compound & space group & case & method & remark & result & observed \\
\hline
(11$\bar{2}$0)-oriented ordered Sn$_{0.25}$Si$_{0.25}$Ge$_{0.5}$ surface & R3m, rhombohedral & d$_{slab}$ = 6.3 Å, hydrogen termination & DFT (LDA) & - & electron affinity 3.65 eV & - \\
cubic BaTiO$_{3}$ & - & - & HSE03 & - & calculated VBM–CBM gap 3.04 eV & band gap 3.41 eV (thermal gap from high-temperature equilibrium conductivity (above 600 C), conductivity minimum vs PO2) \\
LiC6 & P6/mmm & (10-10) surface, 11.2 Å film & DFT (PBEsol) & doubtful: it includes the strain energy of another functional's geometry & surface energy per unit area 3.95 J/m2 & - \\
GaS & - & sheet, under +1.2% of biaxial strain in its plane & HSE03 & - & ionization potential (IP) 6.61 eV & - \\
NaNbO$_{3}$ & C2/c, monoclinic & - & DFT (r2SCAN) & - & atomic volume 13.8 Å³ per atom & NaNbO3 (Pbcm): volume 11.92 Å³/atom (diffraction) \\
(001)-oriented B31 NiSi surface & - & film thickness 14.1 Å & DFT (LDA) & - & density of states N(E) averaged over approximately E$_{F}$ ± 0.2 eV 0.425 states/eV per atom & - \\
SnSi$_{4}$C$_{3}$Ge$_{2}$ & P3m1, trigonal & neutral $\mathrm{Ge_{C}}$ center (site 2 of 3), 30-atom supercell & DFT (PBEsol) & - & density of states N(E) averaged over approximately E$_{F}$ ± 0.4 eV 0.156 states/eV per atom & - \\
(010)-oriented ordered In$_{0.5}$Al$_{0.5}$N surface & Pmc2$_{1}$, orthorhombic & film thickness 5.8 Å & DFT (PBE) & - & electron affinity 3.95 eV & - \\
Na2ClBr & R-3m & - & HSE06@PBE & - & calculated widest DOS gap near the Fermi level E$_{F}$ 5.279 eV; calculated occupied-unoccupied gap 5.279 eV & - \\
MgCd$_{2}$ZnTe$_{4}$ & I$\bar{4}$, tetragonal & - & DFT (PBEsol) & doubtful & static ε$_{r}$ 10.6 & - \\
In$_{2}$GaAsSb$_{2}$ & P3m1, trigonal & - & DFT (PBE) & doubtful & Hill shear modulus 17.45 GPa; Hill-averaged Young's modulus 46.16 GPa; C$_{11}$ 65.79 GPa; C$_{12}$ 40.07 GPa; C$_{13}$ 23.25 GPa; C$_{33}$ 86.49 GPa & - \\
Sn$_{3}$GeSi$_{2}$N$_{8}$ & C2, monoclinic & - & B3LYP & - & calculated widest DOS gap near the Fermi level E$_{F}$ 2.580 eV; calculated occupied-unoccupied gap 2.580 eV & - \\
MoCrO$_{5}$S & Pm, monoclinic & nanosheet, thickness of 2 layers & HSEsol & doubtful & calculated VBM–CBM gap 1.42 eV & - \\
TaAsBr & R3m, rhombohedral & nanosheet, thickness of 3 layers & DFT (LDA) & doubtful & vacuum work function 4.13 eV & - \\
NbWMo$_{2}$S$_{8}$ & P$\bar{6}$m2, hexagonal & - & DFT (LDA) & - & atomic volume 17.2 Å³ per atom & - \\
GaAlO$_{3}$ & R$\bar{3}$, rhombohedral & - & DFT (PBE) & - & lattice parameter a 4.922 Å; lattice parameter c 13.38 Å; mass per unit volume 5.135 g cm⁻³; ⟨d$_{NN}$⟩ 1.896 Å; separation of the closest pair of atoms 1.888 Å & - \\